First-principles data

Within MACE-MPA-0 (machine-learned potential), CaF2-type cobalt disilicide is found to have an E_form of -0.49 eV/atom. Measurements on it find a formation enthalpy of -98.7 kJ/mol (powder, 298 K, Knudsen effusion mass spectrometry).
Within PBE+D3(BJ), a 2D sheet of monoclinic HfZrN2Cl2 [C2/m] (1 layer) is found to have an E_form of -1.92 eV/atom.
Within PW91, orthorhombic SnSiO4 [C2221] (remark: doubtful: it includes the strain energy of another functional's geometry) is found to have an E_form of -1.86 eV/atom.
Within PET-OMAD-S+D3(BJ) (machine-learned potential), a 2D sheet of rhombohedral BiSbTe3 [R3m] (1 layer) is found to have an E_form of -0.03 eV/atom.